Simulation summary

Crystal & Symmetry & Theory & Result & observed \\
\hline
N4Th3 & R-3m, rhombohedral & hybrid DFT (HSE06) & theoretical VBM–CBM gap 2.39 eV & band gap = 1.7 eV \\
BiRhSr & P21/c, monoclinic & DFT (r2SCAN) & cell volume per atom 27.7 Å³/atom & - \\